Calculated properties

* Bi12TiO20 in I23: HSE06, on the structure from r2SCANh optical dielectric constant ε$_{∞}$ calculated with HSE06 5.36
* YPd5Hg2 in I4/mmm: r²SCAN ρ 12.15 g/cm^3, formation energy with respect to competing phases 31 meV/atom, E$_{coh}$ per atom 3.72 eV per atom, total density of states (TDOS) at E$_{F}$ 0.41 per eV per atom
* (110) tetragonal Ga$_{3}$AlP$_{4}$ surface in I$\bar{4}$2m, No. 121: r2SCAN+rVV10 E$_{surf}$ 1.09 J/m2
* orthorhombic Ti$_{4}$ZnN$_{2}$ in Cmcm, No. 63: r²SCAN minimum eigenvalue of the electron-phonon resistivity tensor ρ$_{e}$-ph at room temperature 18.63 uOhm cm
* triclinic In$_{5}$SnSb$_{3}$Te in P1, No. 1: Boltzmann equation in r2SCAN+rVV10 off-diagonal share of the lattice thermal conductivity at room temperature from r2SCAN Boltzmann transport 1.87 %, average phonon broadening relative to mode frequency at room temperature from the BTE with the r2SCAN functional 1.42 %
* trigonal BaGeTeO$_{6}$ in P312, No. 149: DD-RSH-CAM with spin-orbit coupling computed E$_{g}$^dir − E$_{g}$ (DD-RSH-CAM) 0.15 eV
* dolomite-type barium titanium borate in R$\bar{3}$, No. 148: r²SCAN mean atomic volume 12.0 A^3/atom [observed: volume = 11.92 Å³/atom (diffraction)]
* Nb5Ge3 in I4/mcm: r²SCAN formation enthalpy -0.54 eV per atom
* chalcopyrite copper gallium ditelluride in I$\bar{4}$2d, No. 122: Boltzmann equation in r2SCAN+rVV10 off-diagonal share of the lattice thermal conductivity at room temperature from r2SCAN Boltzmann transport 1.21 %, ratio of maximum to minimum directional lattice thermal conductivity at room temperature from the Boltzmann transport equation with the r2SCAN functional 1.00, worst-direction phonon thermal conductivity k$_{ph}$ at room temperature (Boltzmann transport, r2SCAN) 13.14 W m-1 K-1, average phonon broadening relative to mode frequency at room temperature from the BTE with the r2SCAN functional 1.00 %, average lattice thermal conductivity at room temperature (r2SCAN+rVV10) 13.1 W m-1 K-1 [observed: thermal conductivity = 7.4 W/(m K) (300 K)]
* D023 MnPd$_{3}$ in I4/mmm, No. 139: r²SCAN ρ 10.46 g/cm^3, formation energy with respect to competing phases -4 meV/atom, E$_{coh}$ per atom 4.25 eV per atom, total density of states (TDOS) at E$_{F}$ 0.77 per eV per atom
* orthorhombic Cd$_{3}$MnTe$_{4}$ in Pmm2, No. 25: HSE06 formation enthalpy -0.63 eV per atom
* rhombohedral YInSe$_{2}$ in R$\bar{3}$m, No. 166: an optimally tuned hybrid (PBE-based) tuned fraction of short-range exact exchange 29.6 %, spread Ω of the Wannier function used in the optimal tuning 2.86 Å²
* rhombohedral Bi$_{6}$TeO$_{12}$ in R$\bar{3}$, No. 148, element: O, site: O2: the Bethe-Salpeter equation for an X-ray absorption spectrum (on r2SCAN's bands) (remark: at one of O's 2 sites) BSE-calculated cross-section σ at the first peak of the oxygen K-edge NEXAFS spectrum 2.49 Mb
* trigonal InSn$_{2}$Te$_{3}$ in P$\bar{3}$m1, No. 164: r²SCAN intermediate-to-maximum principal plasma frequency ratio 0.89, total solar absorptance of a smooth, flat surface 39 %, visible light transmission (VLT) at 10 nm film thickness 11 %, plasmonic figure of merit −ε′/ε″ at 633 nm 0.10, spectral reflectance at 633 nm 70 %, reflectivity difference ΔR between polarisations at λ = 633 nm 1 points
* YPb2 in Cmcm, (021) surface: r²SCAN E$_{surf}$ 0.74 J/m2
* rhombohedral NaBa$_{3}$RuO$_{6}$ in R$\bar{3}$c, No. 167: r²SCAN formation enthalpy -2.36 eV per atom